Computed values

Li2CdPbO4 (space group P2/m, no. 10)
functional: DFT-PBEsol
remark: doubtful: it relaxed to a cell whose proportions differ from the given one's by over 8%
calculated E_gap: 0.60 eV

Cs2CeBr6 (space group P-3m1)
functional: DFT-HSE06
calculated E_gap: 2.71 eV

Mo2FeGaN (space group P4/mmm, no. 123), same cell size and shape as Cr2FeGaN
functional: DFT-HSE06
calculated E_gap: 0.00 eV

Ga2STe2 (space group Imm2, no. 44), biaxial ε∥ = +0.75%, (100) plane
functional: DFT-PBEsol
calculated E_gap: 1.27 eV

LuScH2Br4 (space group P-6, no. 174)
functional: rev-vdW-DF2
configurational energy (P-6m2 ordering taken as zero): -1.680 meV per atom

CsKI2O6 (space group Pm)
functional: HSE06+BSE
Eb^exc of the direct-exciton ground state: 0.778 eV
first bright exciton energy EX: 3.433 eV
threshold energy for strong absorption (10 per micrometer): 3.379 eV
reflectivity at 589 nm: 10.46 %
refractive index n (λ = 589 nm): 1.956

Ga4Bi3Sb (space group I4mm, no. 107)
functional: DFT-PBEsol
min. optical phonon freq. at Γ (imag. as negative): 45.06 cm⁻¹

FeAu (space group P4/mmm)
functional: DFT-HSE06
density of states within about 0.2 eV of the Fermi energy: 0.356 states/eV per atom
spin polarization ratio near the Fermi energy: -36.21 %
largest local magnetic moment (spin contribution): 3.336 μ_B
measured: FeAu (P4/mmm): ordered moment 2.5 μB (film, for Fe)

SrGeF (space group R-3m, no. 166), [1-100], [11-20] shear strain component = +4.5%
functional: PET-MAD-S 1.6 (machine-learned potential)
elastic strain energy: 5.292 meV per atom
τ_shear: 1.758 GPa

Ba2BiTaO6 (space group Amm2, no. 38)
functional: rSCAN
remark: doubtful
directional harmonic mean hole mass ⟨1/mh*⟩⁻¹: 0.286 m_0

KCu4S3 (space group P4/mmm, no. 123), biaxial ε∥ = -2%, (001) plane
functional: MS-PBEl
density of states within about 0.2 eV of the Fermi energy: 0.445 states/eV per atom

SrCuBi (space group P-6m2, no. 187)
functional: WC
density of states within about 0.2 eV of the Fermi energy: 0.276 states/eV per atom
average Fermi velocity: 3.871 10⁵ m/s

SnTiH6 (space group Fm-3m, no. 225)
functional: SevenNet-0 (machine-learned potential)
atomic volume: 12.7 Å3/atom

PtIrGeSi (space group Pm, no. 6)
functional: DFT-PBEsol
calculated E_gap: 0.00 eV

ordered In0.25Ga0.5Al0.25Sb (space group P-42m, no. 111)
functional: DFT-HSE06
remark: doubtful: the result may have an error that comes from the set-up or the analysis
polycrystalline shear modulus in the Voigt-Reuss-Hill approximation: 31.40 GPa
Young's modulus (Voigt–Reuss–Hill average): 78.71 GPa
C11: 78.11 GPa
C12: 33.99 GPa
C13: 41.25 GPa
C33: 93.20 GPa

ordered Sn0.5Ge0.5 (space group P63mc, no. 186)
functional: GFN1-xTB (tight binding)
atomic volume: 28.3 Å3/atom

MgPb3Se2Te2 (space group Cmm2, no. 35)
functional: PBEsol+U
electron band mass: 0.13 m_0

V10MnCuSi4 (space group I-42m, no. 121), 10 GPa
functional: DFT-r2SCAN
unit-cell parameter a: 6.455 angstrom
unit cell dimension c: 9.200 angstrom
D_calc: 6.413 g/cc
⟨dNN⟩: 2.331 angstrom
shortest V–neighbor distance in the first coordination shell: 2.189 angstrom
longest center-to-vertex distance in the V coordination polyhedron: 2.851 angstrom

Ti5Mo3 (space group P4/mmm, no. 123), uniaxial strain ε = -2.25% along [001]
functional: DFT-PBEsol
density of states within about 0.2 eV of the Fermi energy: 1.559 states/eV per atom
elastic strain energy: 2.439 meV per atom
longitudinal stress in uniaxial tension (+) or compression (−): -2.436 GPa

TiNbSn2As2 (space group P4mm, no. 99), biaxial ε∥ = +4.5%, (001) plane
functional: DFT-r2SCAN
strain perpendicular to the (001) plane: -2.240 %

Si2Te3 (space group P-31m), +1.5% shear strain between [1-100] and [11-20]
functional: OFR2
density of states within about 0.2 eV of the Fermi energy: 0.372 states/eV per atom

ordered Hg0.8Zn0.2Se0.2Te0.8 (space group I-4m2, no. 119)
functional: Stillinger-Weber (force field)
remark: without LO-TO splitting
ω_max(Γ): 258 cm⁻¹

Ni3Pt5Si4 (space group I-42m, no. 121), I-42m atomic arrangement with 58% mixed pairs
functional: DFT (LDA)
density of states within about 0.4 eV of the Fermi energy: 0.429 states/eV per atom

Pb2TeSe6 (space group C2/m, no. 12)
functional: r2SCAN+rVV10
atomic volume: 27.8 Å3/atom

ordered Zr0.5Ti0.5O2 (space group P2/c, no. 13)
functional: DFT-PBEsol
electron band mass: 1.84 m_0

CH8AsN3O4 (space group P21/c, no. 14), 2 GPa
functional: HSE06+D3
unit-cell parameter a: 5.718 angstrom
b: 12.99 angstrom
unit cell dimension c: 7.799 angstrom
D_calc: 2.306 g/cc
⟨dNN⟩: 1.131 angstrom
shortest N–neighbor distance in the first coordination shell: 1.010 angstrom
measured: CH8AsN3O4 (P21/c): a = 6.157, b = 13.705, c = 7.721 Å (single crystal, 295 K, single-crystal X-ray diffraction, on the paper's own axes)

HgCd2SSe2 (space group Cm, no. 8)
functional: DFT-r2SCAN
directional harmonic mean hole mass ⟨1/mh*⟩⁻¹: 0.174 m_0
polycrystalline shear modulus in the Voigt-Reuss-Hill approximation: 15.21 GPa
Young's modulus (Voigt–Reuss–Hill average): 41.70 GPa
ν_VRH: 0.371
vL (polycrystal): 3.481 km s⁻¹

Cs2H2SSe (space group P-1, no. 2), P-1 atomic arrangement with 0% mixed pairs
functional: DFT-PBEsol
remark: doubtful: the cells may differ in a second way, such as a distortion that only some of them made, so their differences needn't come from the stated change
configurational energy (P1 ordering taken as zero): -0.599 meV per atom

MgHg2S3 (space group P-3m1, no. 164)
functional: DFT-r2SCAN
remark: doubtful: the average over energy may be far from the value at the Fermi level itself, and can even change the other way
density of states within about 0.2 eV of the Fermi energy: 0.278 states/eV per atom

Nb2MoReS8 (space group P3m1, no. 156)
functional: DFT (LDA)
calculated E_gap: 0.00 eV

BaCoBi2 (space group Cmcm, no. 63), spin-unpolarized
functional: DFT-PBEsol
atomic volume: 27.4 Å3/atom

HgZn6Se7 (space group R3m)
functional: optB88-vdW
remark: doubtful: it includes the strain energy of another functional's geometry
formation energy from the elements: -0.61 eV atom⁻¹